DFT results

| formula | space group | system | method | remark | result | observed |
|---|---|---|---|---|---|---|
| Y16TiRh15 | Fm-3m | - | DFT (r2SCAN) | the magnetic order is undecided | net magnetization 0.11 μB per atom | - |
| gallium arsenate (GaAsO₄) | C222₁ | - | r2SCAN+rVV10 | - | volume per atom 14.0 Å³/atom | GaAsO4 (P3121): volume = 13.61 Å³/atom (173 K, diffraction) |
| In₂₇P₂₆N | F4̄3m | - | DFT (r2SCAN) | - | clamped-ion permittivity ε_∞ computed with the r2SCAN functional 9.98 | - |
| RuTaO₄ | Cmmm | (100) surface, slab: large | RPBE | - | H adsorption energy (RPBE) -0.524 eV | - |
| tetragonal barium molybdate | - | - | hybrid DFT (HSE06) | - | computed direct gap E_g^dir 5.58 eV; computed band gap in the presence of spin-orbit coupling 5.57 eV | optical gap = 4.47 eV (scheelite, powder, ball-milled 30 min at 850 rpm, crystallite size 27 nm, UV-Vis absorption) |
| BeGeAs2 | I-42d | temperature: 300, carriers: electrons, doping: 19 | AMSET in r2SCAN with spin-orbit coupling | - | AMSET-calculated electron mobility μ_e at 300 K 651 cm² V⁻¹ s⁻¹; AMSET-predicted Seebeck coefficient α at 300 K for 10¹⁹ cm⁻³ electron doping -258 μV K⁻¹; maximum n-type power factor at 300 K (AMSET) 29.1 μW/(cm K²) | - |
| Co₄MnS₈ | C2/m | (201̄) surface | DFT (r2SCAN) | - | E_surf 0.51 J/m² | - |
| IrPt₅ | C2/m | - | DFT (r2SCAN) | - | H adsorption energy (r2SCAN) -0.74 eV; r2SCAN E_ad(CO) -2.567 eV; r2SCAN adsorption energy of H relative to that of CO 1.82 eV | - |
| PrAu9Zn3 | C2/m | (001) surface | DFT (r2SCAN) | on (001), next to Au and Pr | ΔE‡_diss from H₂(g) (r²SCAN) 0.393 eV; energy of dissociatively adsorbed H₂ with adjacent fragments, using the r²SCAN functional 0.37 eV; transition-state energy E_TS for dissociative adsorption of H₂ (r²SCAN) 0.39 eV | - |
| HfMoAl | Imma | (211) surface | DFT (r2SCAN) | - | E_surf 2.21 J/m² | - |
| V₆GaSi | Pm3̄ | - | DFT (r2SCAN) | - | net magnetization 0.29 μB per atom | - |
| HgIn₄As₄Se | R3m | - | hybrid DFT (HSE06) | - | computed direct gap E_g^dir 0.24 eV; computed band gap in the presence of spin-orbit coupling 0.11 eV | - |
| Y₄TaN₅ | I4 | (001) surface | DFT (r2SCAN) | - | r2SCAN-calculated energy of nondissociative adsorption of H₂ -0.13 eV | - |
| Sc₃Rh₄Cu | P4/mmm | - | DFT (r2SCAN) | - | net magnetization 0.00 μB per atom | - |
| CaCu5-type lanthanum pentanickel | P6/mmm | - | DFT (r2SCAN) | another defect is cheaper | lowest antisite pair formation energy 4.49 eV | - |
| calcium pyrotantalate (Ca₂Ta₂O₇) | Fd3̄m | - | derived from HSE06, and from the study of self-trapping (r2SCAN, with the carrier's self-interaction removed), with any spin-orbit correction | - | computed self-trapped electron level above the VBM (any SOC correction included in the gap) 2.89 eV | - |
| YAgBi₂ | P4/nmm | (112) surface | r2SCAN+rVV10 | - | E_surf 0.77 J/m² | - |
| aluminum telluride (Al₂Te₃) | R3̄c | - | G0W0@r2SCAN | - | computed G0W0 band gap 0.94 eV | Al2Te3 (hexagonal, P63mc): band gap = 2.3 eV |
| BaZnS2 | Pnma | - | DFT (r2SCAN) | - | hydrogenic donor binding energy 32.0 meV; effective donor Bohr radius a_D 13.2 Å; effective static dielectric constant seen by a point charge 17.2 | - |
| tungsten diselenide (WSe₂) | P6₃/mmc | substitutional chlorine impurity at the selenium site (ClSe) | the study of a defect in HSE06 (in r2SCAN+rVV10's lattice) | - | depth of the defect donor level from the conduction band edge (HSE06 hybrid functional) 0.29 eV; HSE06 energy separation between the deepest defect level and the nearest band edge 0.29 eV | - |
| CsCl-type TiFe | - | vacancy: Fe | r2SCAN, with the LDA for the positron | - | bulk positron lifetime 107 ps; positron weight inside a 2 Å radius of the iron vacancy centre 80 % | - |
| BaAs₂O₆ | C2/c | - | HSE06 with spin-orbit coupling where it matters, over all directions | - | average electron effective mass 0.51 m_e | - |
| NiAuIn | Imma | (110) surface, non-spin-polarized | DFT (r2SCAN) | - | electron work function 4.52 eV | - |
| SrLa5Te8 | I-4 | - | r2SCAN+rVV10 | - | shear modulus of elasticity 27 GPa; elastic modulus 69 GPa | - |